First-principles data

Calculations on TiNb3Mo4 (Pmmm) with vdW-DF2 yield a formation energy from the elements of -0.1 eV atom⁻¹.
Calculations on Sr3Al3SiGeNbO14 (P3) with MS-B86bl (remark: doubtful: the cell isn't fully relaxed) yield a formation energy from the elements of -2.8 eV atom⁻¹.
Calculations on YAu2 (I4/mmm) with r2SCAN yield a formation energy from the elements of -0.9 eV atom⁻¹. In the lab, it shows a formation enthalpy of -253.8 kJ/mol (high-temperature direct synthesis calorimetry).
With OFR2, we obtain for In6CPN (P-1) (remark: doubtful: it includes the strain energy of another functional's geometry) a formation energy from the elements of 0.3 eV atom⁻¹.
With HSE06, we obtain for LaBS3 (P2_1/m) a formation energy from the elements of -1.4 eV atom⁻¹.
With PBEsol, we obtain for RuCoNi (I4mm) a formation energy from the elements of 0.1 eV atom⁻¹.
With r2SCAN, we obtain for MnFeAl2 (I-4m2) (remark: doubtful: it includes the strain energy of another functional's geometry) a formation energy from the elements of -0.3 eV atom⁻¹.
With PBEsol, we obtain for lanthanum tantalate (LaTaO4) (P2/c) a formation energy from the elements of -3.3 eV atom⁻¹.
With r2SCAN, we obtain for Nb3VO10 (P1) a formation energy from the elements of -2.8 eV atom⁻¹.
With PET-OMat-S (machine-learned potential), we obtain for Sc2Pt4AlSi (Amm2) a formation energy from the elements of -1.1 eV atom⁻¹.
Calculations on antimony(III) telluride (Sb2Te3) (Fdd2) with r2SCAN (remark: doubtful: it relaxed to a cell whose proportions differ from the given one's by over 8%) yield a formation energy from the elements of 0.0 eV atom⁻¹. When Sb2Te3 (rhombohedral, R-3m) is measured, the formation enthalpy is -56.5 kJ/mol (298 K).
With MACE-MPA-0 (machine-learned potential), we obtain for Ba2CdSb2 (Cmc2_1) a formation energy from the elements of -0.9 eV atom⁻¹.